First-principles data

double perovskite La₂ZnTiO₆ by DFT-HSE06 => calculated E_g^dir 4.69 eV, calculated band gap in the presence of spin-orbit coupling 4.68 eV [experiment: band gap = 3.9 eV (powder, diffuse reflectance)]
CaBi6O4(PO4)4 in P-1 by DFT-HSE06 => calculated E_g^dir 5.03 eV
CdBeSe2 in Pna21 by DFT-HSE06 => calculated E_g^dir 2.86 eV, calculated band gap in the presence of spin-orbit coupling 2.73 eV
orthorhombic Sb₂S₃ by DFT-HSE06 => calculated E_g^dir 1.95 eV [experiment: smallest direct gap = 1.72 eV (single crystal, direct, optical absorption)]
alacranite (As₈S₉) in P2/c by DFT-HSE06 => calculated E_g^dir 2.40 eV
Ba₂GeO₄ in Pna2₁ by DFT-HSE06 => calculated E_g^dir 5.83 eV, calculated band gap in the presence of spin-orbit coupling 5.83 eV
ordered Sn₀.₇₅Ge₀.₂₅O₂ in Immm by DFT-HSE06 => calculated E_g^dir 2.57 eV
C5H4O2N4 in P-1 by DFT-HSE06 => calculated E_g^dir 3.18 eV
Ga(IO₃)₃ in P6₃ by DFT-HSE06 => calculated E_g^dir 5.12 eV, volumetric mass density 5.06 g/cm³, energy above the lowest-energy combination of other phases -37 meV atom⁻¹ [experiment: optical gap = 3.94 eV (at an unstated temperature, by optical measurement)]
Li₆Nb₂O₇ in P1̄ by DFT-HSE06 => calculated E_g^dir 1.45 eV
Ag₂ZnSnTe₂Se₂ in C2 by DFT-HSE06 => calculated E_g^dir 0.55 eV, calculated band gap in the presence of spin-orbit coupling 0.40 eV
ordered InSe₀.₅S₀.₅ in Pmn2₁ by DFT-HSE06 => calculated E_g^dir 2.13 eV, calculated band gap in the presence of spin-orbit coupling 1.53 eV
VO₂(B) by DFT-HSE06 => calculated E_g^dir 1.76 eV, volumetric mass density 4.07 g/cm³ [experiment: density = 4.05 g/cm³ (VO2(B))]
SrBe(PO₄)F in Cc by DFT-HSE06 => calculated E_g^dir 8.25 eV
Ag2HgSiSe4 in I-42m by HSE06+D3 => calculated E_g^dir 1.10 eV, calculated band gap in the presence of spin-orbit coupling 1.03 eV, volumetric mass density 6.38 g/cm³, energy above the lowest-energy combination of other phases 27 meV atom⁻¹
LiYSiO₄ in P2₁/c by DFT-HSE06 => calculated E_g^dir 6.99 eV, calculated band gap in the presence of spin-orbit coupling 6.99 eV, volumetric mass density 3.77 g/cm³, energy above the lowest-energy combination of other phases -8 meV atom⁻¹
Na3BiO4 in P2/c by DFT-HSE06 => calculated E_g^dir 2.76 eV, calculated band gap in the presence of spin-orbit coupling 2.65 eV [experiment: band gap = 2.61 eV (monoclinic, powder)]
K₂CoO₄ in Pnma by DFT-r2SCAN => calculated E_g^dir 0.55 eV
ordered NaI₀.₅Cl₀.₅ in R3̄m by DFT-HSE06 => calculated E_g^dir 4.26 eV
Ag₂CdSiTe₂Se₂ in C2 by DFT-HSE06 => calculated E_g^dir 1.59 eV
Ba₃P₆O₆N₈ in P3̄ by DFT-HSE06 => calculated E_g^dir 6.13 eV, calculated band gap in the presence of spin-orbit coupling 6.03 eV
Sr₅Ga₆O₁₄ in P2₁/c by DFT-HSE06 => calculated E_g^dir 4.76 eV, volumetric mass density 4.90 g/cm³, energy above the lowest-energy combination of other phases 10 meV atom⁻¹
La3YO6 in R-3 by DFT-HSE06 => calculated E_g^dir 5.41 eV
CuInSiTe₄ in I4̄ by r2SCANh => calculated E_g^dir 1.96 eV, calculated band gap in the presence of spin-orbit coupling 1.63 eV, volumetric mass density 5.39 g/cm³, energy above the lowest-energy combination of other phases 7 meV atom⁻¹